Simulation summary

According to rev-vdW-DF2, NbS₄Sb (P6̄m2) has a volume of 21.0 Å³ per atom. At the DFT-PBEsol level, Ga4SbAs2P (P-42m) (+2% biaxial strain in the (001) plane) shows a volume of 24.2 Å³ per atom. According to PET-OMat-S (machine-learned potential), Ge₁₁Si (P3m1) (uniaxial [112̄0] strain of -1.5%) has a volume of 23.3 Å³ per atom. According to DFT-r2SCAN, D019 yttrium trialuminide has a volume of 19.6 Å³ per atom. At the DFT-PBE level, ordered K₀.₅Rb₀.₅AlGeO₄ (P3) shows a volume of 16.4 Å³ per atom. According to DFT-PBEsol, Al₆Ir (I4/mmm) has a volume of 15.6 Å³ per atom. At the MACE-MPA-0 (machine-learned potential) level, yttrium oxyselenide (I4/mmm) shows a volume of 17.9 Å³ per atom. According to DFT-PBEsol, rock-salt vanadium carbide (pressure: 20 GPa) has a volume of 8.3 Å³ per atom. In the lab, VC (Fm-3m) at ambient pressure shows a volume of 9.14 Å³/atom (diffraction). According to DFT (LDA), B₂H₈Mg (P3̄m1) has a volume of 8.3 Å³ per atom. At the DFT-PBE level, C₅Nb₄W (R3̄m) shows a volume of 11.1 Å³ per atom. At the DFT-PBEsol level, monoclinic aluminum niobate (uniaxial [100] strain of +2.4%) shows a volume of 11.9 Å³ per atom. According to DFT-PBEsol, ordered In₀.₂₅Ga₀.₅Sc₀.₂₅N (P4̄2m) (uniaxial [100] strain of -2%) has a volume of 13.0 Å³ per atom. At the DFT-PBE level, BN₂Sc (P3m1) (pressure: 4 GPa) shows a volume of 10.0 Å³ per atom. At the r2SCAN+D3(BJ) level, ordered Hf₀.₅Zr₀.₅S₂ (P3̄m1) shows a volume of 22.4 Å³ per atom. At the DFT-PBE level, AgSi₂Zr (P4/nmm) shows a volume of 17.2 Å³ per atom. At the PBEsol+D3(BJ) level, GaAlSb2 (P-4m2) shows a volume of 28.5 Å³ per atom. According to PET-MAD-S 1.6 (machine-learned potential), N₄NbTi₂Zr (P2/m) has a volume of 10.5 Å³ per atom. At the DFT-PBEsol level, Ag3Al5 (Amm2) shows a volume of 16.3 Å³ per atom. At the DFT-PBEsol level, MnFePd3Ni3 (Pmmm) (at 1.5 GPa) shows a volume of 12.4 Å³ per atom. At the GFN1-xTB (tight binding) level, AsGa₄N₃ (P3m1) (uniaxial [11̄00] strain of +1.5%) shows a volume of 15.8 Å³ per atom. At the PET-OMat-S (machine-learned potential) level, ordered Ga₀.₅Al₀.₅As (Pmc2₁) shows a volume of 23.7 Å³ per atom. At the PBE+D3(BJ) level, ordered W₀.₅Mo₀.₅S₂ (Pm) ((001) plane strained biaxially by +1.5%) shows a volume of 17.7 Å³ per atom. According to DFT-PBE, wurtzite zinc oxide (P6₃mc) has a volume of 12.4 Å³ per atom. In the lab, ZnO (P63mc) shows a volume of 11.90 Å³/atom (293 K, diffraction). At the PET-OMat-S (machine-learned potential) level, Hg₃Li (P6₃/mmc) ((0001) plane strained biaxially by +3.6%) shows a volume of 23.4 Å³ per atom. According to DFT-PBEsol, Mn4Te3Se (R-3m) has a volume of 21.7 Å³ per atom. At the DFT-PBE level, ordered PbHf₀.₅Ti₀.₅O₃ (P4/mmm) shows a volume of 13.4 Å³ per atom. According to DFT-PBE, CoCuPt (P6₃/mmc) has a volume of 13.3 Å³ per atom. At the DFT-PBE level, ordered Hg₀.₃₇₅Zn₀.₆₂₅Se (Pm) ((001) plane strained biaxially by +1%) shows a volume of 26.5 Å³ per atom. At the revTPSS level, CGaTa₂ MAX phase shows a volume of 14.0 Å³ per atom. At the EAM (force field) level, W3Mo2 (C2/m) (-1.6% biaxial strain in the (001) plane) shows a volume of 15.6 Å³ per atom. At the CHGNet 0.3.0 (machine-learned potential) level, C₂SiTa (Pm) (uniaxial [001] strain of -2.25%) shows a volume of 12.1 Å³ per atom. At the optB86b-vdW level, Co₂Ni (P4/nmm) shows a volume of 10.6 Å³ per atom.